- magnesium iodide, two-dimensional structure: GGA-PBEsol ⟨dNN⟩ 2.910 Å, thickness between the outermost atoms 3.340 Å, length of lattice vector a 4.129 Å, average I-site bond length (3 nearest neighbors) 2.910 Å
- tetragonal SnPbGe2 (space group P-4m2, tetragonal), under biaxial strain of -0.5% in the (110) plane: GGA-PBEsol (remark: doubtful) D(E) averaged from about 0.2 eV below to about 0.2 eV above EF 0.105 states/eV per atom
- orthorhombic KTiHf2O6 (space group Amm2, orthorhombic): SCAN calculated bandgap 0.74 eV
- orthorhombic WCu (space group Cmme, orthorhombic): PET-OMat-S (machine-learned potential) V/N 14.3 Å³/atom
- orthorhombic ScCrH2 (space group Pmmm, orthorhombic), +2% axial strain along [001] at fixed cross-section: GGA-PBEsol net spin moment 0.54 μB per atom
- hexagonal PdCd (space group P-6m2, hexagonal), fixed AgCd cell: revPBE C13 38.30 GPa, C33 94.93 GPa, C44 17.91 GPa, ν_VRH 0.341, polycrystalline longitudinal elastic wave velocity vl 2.937 km s⁻¹, polycrystalline shear wave velocity 1.444 km s⁻¹
- monoclinic TlFeW2O8 (space group P2/c, monoclinic): PBE+U largest on-site spin moment 4.320 Bohr magnetons
- cubic HfTaW4 (space group F-43m, cubic): GGA-PBE V/N 18.0 Å³/atom
- tetragonal aluminium tantalate (space group I4_1md, tetragonal): mBJ calculated bandgap 4.13 eV
- rhombohedral Mg2Zn3O5 (space group R3m, rhombohedral), [0001] axis strained uniaxially by -1%: PBEsol+D3 electron band mass 0.22 m_e
- alpha-cristobalite germania (space group P4_12_12, tetragonal), under biaxial strain of -2.4% in the (001) plane: GGA-PBEsol calculated bandgap 3.09 eV; vs experiment: unstrained GeO2 (rutile, P42/mnm): band gap 4.68 eV
- Zr2SSeTe2 (space group P3m1): PBE+D3(BJ) formation energy -1.06 eV atom⁻¹
- ThCr2Si2-type LaCo2P2 (space group I4/mmm, tetragonal), antiferromagnetic order between adjacent (100) planes: r²SCAN net spin moment 0.00 μB per atom; vs experiment: LaCo2P2 (I4/mmm): saturation moment per atom 0.16 μB
- Mg2GeBr6, two-dimensional structure: HSE06@PBE calculated lowest direct band-gap energy E_dir 4.298 eV
- tetragonal platinum monosulfide, +5.4% shear deformation between [110] and [001]: GGA-PBEsol (remark: without LO-TO splitting) ω_max(Γ) 473 1/cm
- tetragonal Zn2SSe (space group P-4m2, tetragonal), under biaxial strain of -1.6% in the (001) plane: GGA-PBEsol static dielectric constant 9.5
- ferroelectric orthorhombic zirconium dioxide: GGA-PBEsol static dielectric constant 25.8; vs experiment: ZrO2 (phase not stated): static permittivity 25
- orthorhombic Mn2Fe3Co3 (space group Pmm2, orthorhombic): r²SCAN D(E) averaged from about 0.2 eV below to about 0.2 eV above EF 1.019 states/eV per atom, spin polarization near EF -50.79 %, largest on-site spin moment 2.951 Bohr magnetons
- orthorhombic Ta2S5 (space group Pmm2, orthorhombic): GGA-PBEsol D(E) averaged from about 0.4 eV below to about 0.4 eV above EF 0.323 states/eV per atom
- monoclinic HfPtS4 (space group P2/m, monoclinic), under biaxial strain of +2% in the (100) plane: vdW-DF-C09 (remark: without LO-TO splitting) ω_max(Γ) 343 1/cm
- cubic CdAg2Sn (space group F-43m, cubic): LDA average Fermi velocity 9.815 10⁵ m/s
- tetragonal LaScAl2O6 (space group P4/mmm, tetragonal): r²SCAN+D3(BJ)-ATM (remark: without LO-TO splitting) ω_max(Γ) 909 1/cm
- InGaSSe (space group R3m), -0.8% biaxial strain in the (0001) plane: HSE06@PBE calculated bandgap 1.56 eV
- rhombohedral CuInI4 (space group R-3m, rhombohedral): PBE+D3(BJ) length of lattice vector a 4.086 Å, unit-cell edge length c 78.58 Å, density ρ 6.015 g/cc, ⟨dNN⟩ 2.932 Å, distance from indium to the closest atom in its first coordination shell 3.056 Å, maximum first-shell bond length around indium 3.061 Å
- gallium(II) sulfide, two-dimensional structure, fixed GaSe cell: GGA-PBEsol calculated lowest direct band-gap energy E_dir 1.681 eV
- monoclinic Mn5Se8 (space group C2/m, monoclinic): LDA D(E) averaged from about 0.4 eV below to about 0.4 eV above EF 0.811 states/eV per atom, spin polarization near EF -0.87 %, largest on-site spin moment 2.355 Bohr magnetons
- fluorite-type magnesium fluoride, [110] axis strained uniaxially by -3%: GW (G0W0 from PBE) calculated bandgap 10.09 eV; vs experiment: unstrained MgF2 (P42/mnm): optical gap 11.8 eV (single crystal, approximate one-photon absorption edge)
- tetragonal CuGeSeTe (space group P4/mmm, tetragonal): r²SCAN D(E) averaged from about 0.2 eV below to about 0.2 eV above EF 0.433 states/eV per atom, average Fermi velocity 6.302 10⁵ m/s
- rutile VO2 (space group P42/mnm), -2.4% biaxial strain in the (001) plane: GGA-PBE length of lattice vector a 4.476 Å, unit-cell edge length c 2.891 Å, density ρ 4.756 g/cc, ⟨dNN⟩ 1.899 Å, distance from oxygen to the closest atom in its first coordination shell 1.899 Å, maximum first-shell bond length around oxygen 1.922 Å; vs experiment: unstrained VO2 (C4 (rutile type), P42/mnm): density 4.65 g/cm³; unstrained VO2 (P42/mnm): a = 4.517, c = 2.872 Å (diffraction)
- orthorhombic TaVCN (space group Pmm2, orthorhombic): rVV10 V/N 10.4 Å³/atom
- tetragonal TiCoAgAl (space group P4mm, tetragonal), under biaxial strain of -3.6% in the (001) plane, other dimensions fixed: EAM (force field) (remark: doubtful: it relaxed to a cell whose proportions differ from the given one's by over 8%) min. optical phonon freq. at Γ (imag. as negative) 101.6 1/cm
- cubic bismuth antimonide (space group Fm-3m, cubic): HSE calculated bandgap 0.00 eV